Simulation summary

| Compound | Symmetry | System | Method | Mean atomic volume [Å³/atom] | observed |
|---|---|---|---|---|---|
| Al1 Cl6 Cs2 K1 | Fm-3m | - | DFT-PBEsol | 29 | - |
| Au3 Cu2 | C2/m | - | DFT-HSE06 | 16 | - |
| Hf1 Y4 Zn6 Zr1 | C2/m | - | DFT-PBEsol | 20 | - |
| V2AlC MAX phase | P63/mmc | biaxially strained by -0.5% in the (11-20) plane | TM | 12 | - |
| Ge3 Pb4 Si1 | R3m | - | r2SCAN+rVV10 | 30 | - |
| Nb5 V3 | P4/mmm | - | OFR2 | 16 | - |
| Mo6 Ta4 Ti1 Zr1 | C2/m | - | DFT-PBEsol | 16 | - |
| Al2 Ga1 N4 Sc1 | Pmm2 | - | DFT-PBEsol | 12 | - |
| Na1 S1 Se1 Y1 | R3m | - | PET-OMat-S (machine-learned potential) | 24 | - |
| CuSiAsTe | R3m | - | DFT-r2SCAN | 23 | - |
| AuGeAs | C2 | - | r2SCAN+D3(BJ)-ATM | 21 | - |
| Cu1 Te2 | Pnnm | - | HISS | 25 | - |
| Ga1 Pt2 Sr1 Ti1 | I-4m2 | biaxially strained by -1% in the (001) plane | DFT-HSE06 | 20 | - |
| Cd4 Hg1 S4 Te1 | I-4m2 | - | DFT-r2SCAN | 27 | - |
| Cu1 Hf1 Zr1 | P4/mmm | - | DFT (LDA) | 18 | - |
| B1 Pd3 Zr1 | Pm-3m | - | DFT-PBEsol | 15 | - |
| Au1 Br1 Cl1 I1 Na4 | P2/m | [001] axis strained uniaxially by +0.8% | DFT-r2SCAN | 27 | - |
| Mg1 Pb3 Se2 Te2 | R3m | biaxially strained by +2% in the (10-10) plane | DFT-r2SCAN | 31 | - |
| Cs3RbLi2P2 | Pm | -1.5% uniaxial strain along [100] | rev-vdW-DF2 | 35 | - |
| TiNbMoN3 | Cm | - | DFT-r2SCAN | 10 | - |
| Ru2 Sc1 Zr1 | Fm-3m | - | DFT-PBEsol | 16 | - |
| Ta2Ru2VN5 | P-6m2 | - | PET-OMat-S (machine-learned potential) | 10 | - |
| Ba5 O1 Sb2 Te1 | P4/mmm | - | MACE-MPA-0 (machine-learned potential) | 39 | - |
| Ge1 Se2 | Pbcn | - | DFT-r2SCAN | 25 | - |
| Al4 As1 P3 | R-3m | - | SOGGA | 16 | - |
| LiNbIrIn | F-43m | - | DFT-r2SCAN | 16 | - |
| Cd2 Hg1 Mg1 S4 | Pmm2 | - | r2SCAN+D3(BJ)+SOC | 24 | - |
| Co1 Mn1 Si4 | P4/mmm | - | DFT-HSE06 | 13 | - |
| As1 Ga1 | - | - | DFT-PBEsol | 23 | volume 22.59 Å³/atom (diffraction) |
| As1 Ga3 Sb2 | P-1 | - | DFT-r2SCAN | 27 | - |
| S4 V1 Y1 | P-1 | under 2 GPa pressure | HSE06+D3 | 23 | - |
| Ga1 V2 | I4/mmm | - | DFT-PBEsol | 13 | - |